{"formula": "Ba4Mn3Th(PO4)8", "sg": "C2/m", "xc": "r2SCAN+U", "remark": "the magnetic order is undecided", "largest atomic moment [μB]": 2.67, "magnetisation [T]": 0.05, "lead of parallel spins over the best other order [meV per magnetic atom]": -3}
{"formula": "NaSc18S21", "sg": "P-62m", "xc": "r2SCAN+rVV10", "shear modulus [GPa]": 32, "Young's modulus [GPa]": 80}
{"formula": "HgSbTeF7", "sg": "P-1", "xc": "r2SCAN+rVV10", "volume [Å³/atom]": 16.4}
{"formula": "La8Sn3BiON2F", "sg": "P2_1", "case": "(101)-oriented surface", "xc": "RPBE", "remark": "on (101), N next to La, H to La and Sn", "barrier to splitting gaseous NH3 in RPBE [eV]": 0.15, "barrier to splitting adsorbed NH3 in RPBE [eV]": 0.85, "transition-state energy for splitting NH3 in RPBE [eV]": 0.15, "energy of NH3's fragments side by side in RPBE [eV]": -0.98}
{"formula": "CdSnO3", "sg": "R3c", "xc": "the study of doping limits (r2SCAN, against HSE06's band edges)", "p-type doping limit above the valence-band top [eV]": 1.71, "n-type doping limit below the conduction-band bottom [eV]": -1.50}
{"formula": "MoHg7As7P6", "sg": "R3", "xc": "HSE06", "computed least direct gap [eV]": 0.73}
{"formula": "Sr10Ce2Cu3O6N6", "sg": "Immm", "xc": "r²SCAN", "computed band gap [eV]": 0.00}
{"formula": "CdGaON", "sg": "Pca2_1", "xc": "r²SCAN", "density [g/cm³]": 6.56, "energy above competing phases [meV/atom]": 51, "cohesive energy [eV/atom]": 3.82}
{"formula": "Rb3Zr2I7", "sg": "P2/m", "xc": "HSE06", "computed least direct gap [eV]": 0.91}
{"formula": "HfZnAsN", "sg": "P4/nmm", "xc": "r²SCAN", "density [g/cm³]": 8.60, "cohesive energy [eV/atom]": 4.81}
{"formula": "SrSc3HfInCON", "sg": "Cmcm", "xc": "r²SCAN", "remark": "the magnetic order is undecided", "magnetic moment [μB/atom]": 0.04}
{"formula": "Th3PaC4", "sg": "P4/mmm", "xc": "r2SCAN+rVV10", "formation energy [eV/atom]": -0.46}
{"formula": "ordered Ge0.5Si1.5HCl", "sg": "Pm", "xc": "r²SCAN", "magnetic moment [μB/atom]": 0.00}
{"formula": "Fe13Pt3", "sg": "Amm2", "xc": "r²SCAN", "bulk modulus [GPa]": 192}
{"formula": "ordered Rb0.5Na0.5CaI3", "sg": "P-31m", "xc": "r2SCAN+rVV10", "mean surface energy of the equilibrium shape [J/m²]": 0.21, "share of the equilibrium shape on its main form of face [%]": 31, "flatness of the equilibrium shape": 1.53, "elongation of the equilibrium shape": 1, "sphericity of the equilibrium shape": 0.91, "formation energy of a 5 nm particle [eV per atom]": -1.654}
{"formula": "Ni2CuZn2Si", "sg": "P4/mmm", "case": "(103)-oriented surface, without spin polarization", "xc": "r²SCAN", "surface energy [J/m2]": 1.39}
{"formula": "Li2MgMnSc2O6", "sg": "Fddd", "case": "neutral O vacancy, O-rich", "xc": "r2SCAN+U", "formation energy [eV]": 6.98}
{"formula": "wurtzite-stannite Cu2CdGeS4", "sg": "Pmn21", "xc": "r²SCAN", "density [g/cm³]": 4.62, "energy above competing phases [meV/atom]": -3, "cohesive energy [eV/atom]": 3.58, "expt.": "density = 4.6 g/cm³ (orthorhombic, calculated from X-ray cell)"}
{"formula": "Pt3Te7", "sg": "P-3", "case": "(01-11)-oriented surface", "xc": "r2SCAN+rVV10", "surface energy [J/m2]": 0.52}
{"formula": "HfGeSe", "sg": "P4/nmm", "xc": "r2SCAN+rVV10", "volume [Å³/atom]": 18.6, "expt.": "volume = 18.61 Å³/atom (diffraction)"}
{"formula": "Zn4Sb5I", "sg": "I-4", "xc": "r2SCAN+rVV10", "binding energy of a hydrogen-like donor [meV]": 4.3, "orbital radius of a hydrogen-like donor [Å]": 110.2, "static permittivity that screens a point charge": 15.1}
{"formula": "Sc24Mg8B32F3", "sg": "P3m1", "xc": "r²SCAN", "density [g/cm³]": 3.18, "energy above competing phases [meV/atom]": 43, "cohesive energy [eV/atom]": 5.51, "states at Fermi level [per eV per atom]": 0.39}
{"formula": "ScHf2TaC4", "sg": "R-3m", "xc": "r²SCAN", "formation energy [eV/atom]": -0.88}
{"formula": "Lu2Ni2O7", "sg": "Fd-3m", "case": "ion: Cu, by: interstitial, directions: 1", "xc": "a search for hops corrected in HSE06 (with a learned potential, which alone relaxed some or all structures)", "migration barrier for interstitial Cu along the easiest path, by HSE06 [eV]": 2.17}
{"formula": "Al2SeS2", "sg": "Cc", "xc": "HSE06", "computed least direct gap [eV]": 3.21, "computed band gap with spin-orbit coupling [eV]": 3.14}
{"formula": "La2NdO4", "sg": "P3m1", "xc": "r²SCAN", "formation energy [eV/atom]": -3.32}
{"formula": "NiPtGe", "sg": "P4/nmm", "case": "(110)-oriented surface, without spin polarization", "xc": "r²SCAN", "surface energy [J/m2]": 1.37}
{"formula": "NaAgAu2Hf2O6", "sg": "C2/m", "xc": "r²SCAN", "bulk modulus [GPa]": 107}
{"formula": "ZnBe3Se3S", "sg": "Pmn21", "xc": "r2SCAN+rVV10", "magnetic moment [μB/atom]": 0.00}
{"formula": "CoAl", "sg": "Imma", "xc": "r²SCAN", "root-mean-square Fermi velocity [10⁵ m/s]": 7.25, "plasma frequency along a [eV]": 5.68, "plasma frequency along b [eV]": 6.30, "plasma frequency along c [eV]": 4.78}
{"formula": "LaBO3", "sg": "C2/c", "xc": "HSE06", "computed least direct gap [eV]": 6.67}
{"formula": "C3AsN3F8", "sg": "C2/c", "case": "(11-1)-oriented surface", "xc": "r2SCAN+rVV10", "surface energy [J/m2]": 0.11}